{"compound": "B1 strontium sulfide", "experiment": "band gap 4.1 eV", "method": "HSE06", "calculated Eg [eV]": 3.47}
{"compound": "In4Se3S", "space_group": "Cm, No. 8", "system": "ultrathin sheet, 2-layer slab", "method": "PBE+D3(BJ)", "mean nearest-neighbor separation [Å]": 2.615, "thickness t measured between outermost atomic centres [Å]": 13.71, "average interlayer distance d [Å]": 8.281}
{"compound": "rock-salt zirconium nitride", "space_group": "Fm-3m, No. 225", "system": "(001)-oriented surface, slab thickness = 9.1 Å", "experiment": "ZrN (Fm-3m): work function 3.9 eV", "method": "LDA", "workfunction [eV]": 2.51}
{"compound": "Zn5SeTe4", "space_group": "R3m, No. 160", "system": "(11-20)-oriented surface, slab thickness = 8.5 Å", "method": "WC", "electron affinity [eV]": 3.40}